Simulation summary

rigid-ion Morse (force field) predicts that Ba2ZrTiO6 (P4/mmm) (-0.8% uniaxial strain along [001]) has an atomic volume of 13.7 Å³ per atom.
DFT (PBE) predicts that WC-type tantalum arsenide (remark: without LO-TO splitting) has a highest phonon wavenumber at q = 0 (without LO–TO splitting) of 241 cm-1. Measurements on TaAs (non-centrosymmetric body-centred tetragonal, I41md) find a highest zone-centre phonon of 260.9 cm⁻¹ (single crystal, 300 K, polarized Raman scattering).
DFT (PBE) gives Nb2LiNaO6 (R3) (+4.5% shear strain between [0001] and [11-20]) a calculated bandgap energy of 3.99 eV.
PBE+U gives Mn3NdSr2O9 (C2/c) an enthalpy of formation of -2.66 eV per atom.
DFT-LDA gives LiI (I4/mmm) a calculated bandgap energy of 3.85 eV. Experimentally, LiI (Fm-3m) has an optical gap of 5.94 eV (lowest exciton peak).
DFT (r2SCAN) gives fluorite-type nickel disilicide a minimum optical phonon frequency ω_min at the Γ point (imaginary modes negative) of 319.6 cm-1.
DFT (PBEsol) predicts that ZnSiP2 (zinc silicon phosphide) (P3m1) has a calculated bandgap energy of 0.00 eV. Measurements on ZnSiP2 (chalcopyrite, I-42d) find a band gap of 2.07 eV (298 K, pseudodirect, possibly indirect).
DFT (PBEsol) gives full-Heusler GaMnCo2 a θ_D from elastic constants of 485.0 K. In experiments on GaMnCo2 (Fm-3m), the Debye temperature is 360 K (L21 full Heusler, single crystal, calorimetric, specific heat).